Si$_2$GeO$_6$ [C2, monoclinic] was studied in GGA-PBEsol, where its formation enthalpy equals -2.45 eV per atom.

Mg$_2$CrGaO$_5$ [P6$_3$/mmc, hexagonal] was studied in PBE+U, where its lattice parameter a equals 3.263 Å and its c lattice constant equals 22.05 Å.

Within r²SCAN, HfTiZr2O8 [I-42m] (+1.5% uniaxial strain along [001], other dimensions held) is found to have a nearest-neighbor distance averaged over all atoms of 1.982 Å, a shortest center-to-vertex distance in the Ti coordination polyhedron of 1.858 Å and a largest Ti–ligand distance in the first coordination shell of 1.858 Å.

Rb$_4$MnCu$_3$F$_{12}$ [Amm2, orthorhombic] was studied in r²SCAN, where its magnetization M equals 0.18 μB/atom.

In the lab, Mn4N (Pm-3m) shows a volume of 11.57 Å³/atom (diffraction). antiperovskite Mn4N [Pm-3m] was studied in GGA-PBE (remark: doubtful), where its cell volume per atom equals 10.5 Å³ per atom.

Within GGA-PBEsol, CsNO [Amm2, orthorhombic] is found to have a cell volume per atom of 20.0 Å³ per atom.

CoAg [Cmmm, orthorhombic] was studied in PET-OMat-S (machine-learned potential), where its lowest Γ-point phonon frequency excluding acoustic modes (imaginary reported as negative) equals -58.85 cm^-1.

Al$_2$NP [R3m, rhombohedral] was studied in MACE-MPA-0+D3(BJ) (machine-learned potential), where its bulk elastic modulus equals 120 GPa.

A sheet of WMoTe4 was studied in GGA-PBE, where its average in-plane Young's modulus of the sheet equals 82.93 N/m.

Sr2HfSnO6 [P4/mmm] was studied in GGA-PBE, where its formation enthalpy equals -2.80 eV per atom.

GaBi$_3$Al$_4$O$_{12}$ [R3, rhombohedral] was studied in SevenNet-l3i5 (machine-learned potential), where its stiffness matrix element C44 equals 66.00 GPa, its Voigt-Reuss-Hill Poisson ratio ν$_{VRH}$ equals 0.273, its longitudinal sound speed in the polycrystalline material equals 5.728 km s⁻¹, its S-wave velocity of the polycrystalline material equals 3.199 km s⁻¹ and its Debye temperature from elastic wave velocities equals 478.0 K.

YSc2In2N5 [Immm] was studied in SevenNet-0 (machine-learned potential), where its cell volume per atom equals 12.8 Å³ per atom.

CuPt-ordered In$_{0.5}$Ga$_{0.5}$Sb [R3m, rhombohedral] (+2% (0001) biaxial strain, out-of-plane dimension fixed) was studied in LDA, where its lowest Γ-point phonon frequency excluding acoustic modes (imaginary reported as negative) equals 37.18 cm^-1.

Within GGA-PBEsol, B1 strontium monotelluride ((001) in-plane biaxial strain of +1.5%) is found to have a lowest Γ-point phonon frequency excluding acoustic modes (imaginary reported as negative) of 107.0 cm^-1 and an average electronic part of the relative permittivity of 6.136.

CaInGe [P-62m] (on the lattice of CaCdGe) was studied in GGA-PBEsol (remark: doubtful), where its density of electronic states g(E) within roughly 0.2 eV on either side of the Fermi level equals 0.320 states/eV per atom.

BaCaZrTiO6 [F-43m] (on the lattice of BaPbZrTiO6) was studied in HSE06, where its calculated direct gap E$_g$,dir equals 3.855 eV.

Measurements on CaCl2 (Pnnm) find a band gap of 10.5 eV (single crystal, XPS and quantum yield). orthorhombic CaCl2 [Pnnm] was studied in HSEsol, where its calculated direct gap E$_g$,dir equals 7.004 eV.

Within RPBE, SnZrGe$_2$ [P$\bar{4}$m2, tetragonal] is found to have a lowest Γ-point phonon frequency excluding acoustic modes (imaginary reported as negative) of 36.30 cm^-1.

Within r²SCAN, SnSi$_5$Ge$_6$ [C2, monoclinic] is found to have a hole conductivity effective mass (directional harmonic mean) of 0.143 m0, an isotropic shear modulus μ (Hill approximation) of 57.92 GPa, a polycrystalline Young's modulus (Hill) of 139.4 GPa, a Voigt-Reuss-Hill Poisson ratio ν$_{VRH}$ of 0.203 and a Vickers hardness predicted by an empirical model of 8.746 GPa.

FeTaO$_2$Se$_2$ [Cmmm, orthorhombic] was studied in GGA-PBEsol (remark: not the ground state), where its magnetization M equals 0.00 μB/atom.

Within HSE06+D3(BJ), LaScAl$_2$O$_6$ [I$\bar{4}$2m, tetragonal] (at p = 1.5 GPa) is found to have a calculated E$_{gap}$ of 4.66 eV.

cobalt ferrite [Fd$\bar{3}$m, cubic] (at p = 20 GPa) was studied in optB86b-vdW, where its density of electronic states g(E) within roughly 0.4 eV on either side of the Fermi level equals 0.779 states/eV per atom, its near-E$_F$ spin polarization equals -81.56 % and its largest single-site spin moment (m$_{max}$) equals 2.181 μB.

Within r²SCAN, B3 beryllium monosulfide is found to have a static dielectric constant κ of 7.1.

ZrTi$_5$N$_6$ [C2/m, monoclinic] was studied in GGA-PBE, where its shortest center-to-vertex distance in the N coordination polyhedron equals 2.097 Å and its largest N–ligand distance in the first coordination shell equals 2.224 Å.

MnFeGe [P63/mmc] (+1% biaxial strain in the (0001) plane) was studied in CHGNet 0.3.0 (machine-learned potential), where its cell volume per atom equals 12.5 Å³ per atom.

Hf1 Nb1 O4 [#166] (ε = +3.6% along [0001], all other strain components zero) was studied in r²SCAN (remark: doubtful), where its E$_{strained}$ − E$_{unstrained}$ equals 12.97 meV atom⁻¹.

Within r²SCAN, CuCrWS$_4$ [P2/m, monoclinic] is found to have a magnetization M of 0.21 μB/atom.

Within GGA-PBEsol, diniobium pentoxide [Pbam, orthorhombic] (+1% [010] uniaxial strain) is found to have a hole conductivity effective mass (directional harmonic mean) of 4.387 m0, an E$_{strained}$ − E$_{unstrained}$ of 0.130 meV atom⁻¹ and a uniaxial stress σ (positive in tension) of 0.271 GPa.

Within PBE+U, Ca$_2$MnF$_6$ [Cmce, orthorhombic] is found to have a cell volume per atom of 13.3 Å³ per atom.

Within optB86b-vdW, HfNb$_2$VO$_8$ [Cmmm, orthorhombic] ([001] axis strained by +1.6%, remaining dimensions unchanged) is found to have a near-E$_F$ spin polarization of 64.47 % and a largest single-site spin moment (m$_{max}$) of 1.827 μB.

Measurements on MgSiN2 (Pna21) find a smallest direct gap of 6.35 eV (film, optical transmittance). chalcopyrite magnesium silicon nitride ([001] axis strained by +1%, remaining dimensions unchanged) was studied in HSE06@PBE, where its calculated direct gap E$_g$,dir equals 4.991 eV.

Within GGA-PBEsol, Hf$_4$NbN$_5$ [I4/mmm, tetragonal] ((001) in-plane biaxial strain of +1.5%) is found to have a lattice parameter a of 3.207 Å, a c lattice constant of 22.31 Å, a ρ$_{calc}$ of 12.69 g/cm³, a nearest-neighbor distance averaged over all atoms of 2.217 Å, a shortest center-to-vertex distance in the N coordination polyhedron of 2.171 Å and a largest N–ligand distance in the first coordination shell of 2.269 Å.